Computed values

Compound  Space group  Case  Theory  Remark  Result  observed
orthorhombic CrVO₄  -  +2.4% biaxial strain in the (010) plane  PBEsol  not the ground state  lattice constant a 5.666 Å; lattice constant b 8.022 Å; lattice constant c 6.142 Å; density 3.972 g/cm³; mean distance to the nearest neighbour 1.754 Å; shortest distance from O to its first shell of neighbours 1.664 Å  CrVO4 (orthorhombic CrVO4-type (phase III), Cmcm): a = 5.568, b = 8.208, c = 5.977 Å (300 K, powder XRD, on the paper's own axes)
tetragonal Nb₂CN  P4/mmm  -  PET-OMAD-S (machine-learned potential)  without LO-TO splitting  top optical phonon 555 cm⁻¹  -
B2 RuGa  Pm-3m  -  SCAN  -  energy of formation -0.35 eV per atom  formation enthalpy = -70.8 kJ/mol, or -0.367 eV per atom (give or take 0.024, by direct synthesis calorimetry)
CdHg5S6  C2  -  PET-OMat-S (machine-learned potential)  -  energy of formation -0.19 eV per atom  -
rock salt SrS  Fm-3m  +3% uniaxial strain along [001]  LAK  -  hole mass (harmonic mean over directions) 0.614 m_e; energy relative to the unstrained cell 7.572 meV/atom; uniaxial stress, positive in tension 2.904 GPa  -
tetragonal Na₅SrCaP₃  I-4m2  -  PET-OMat-S+D3(BJ) (machine-learned potential)  -  lowest optical phonon at the zone centre (negative if imaginary) 33.47 cm⁻¹  -
zinc-blende SiGe  F-43m  -  SevenNet-l3i5 (machine-learned potential)  -  volume 21.9 Å³ per atom  -
monoclinic Ti₄Pt₃NiSi₈  Pm  +2% uniaxial strain along [001], other dimensions held  r²SCAN  -  density of states within about 0.4 eV of the Fermi level 0.536 states/eV per atom  -
rhombohedral RuCo₃GeSi₃  R3  +1.5% biaxial strain in the (0001) plane  PET-OMat-S (machine-learned potential)  -  energy relative to the unstrained cell 5.514 meV/atom; mean in-plane stress, positive in tension 4.836 GPa  -
monoclinic K₂MgHfO₄  C2/m  +2% uniaxial strain along [001], other dimensions held  PBEsol  -  mean electron mass 0.78 electron masses  -
orthorhombic SiHfO₄  Cmmm  -  AM05  -  volume 10.2 Å³ per atom  SiHfO4 (I41/amd): volume = 10.73 Å³/atom (diffraction)
monoclinic Ga₂O₃  -  -  PBE  -  lowest optical phonon at the zone centre (negative if imaginary) 104.0 cm⁻¹  -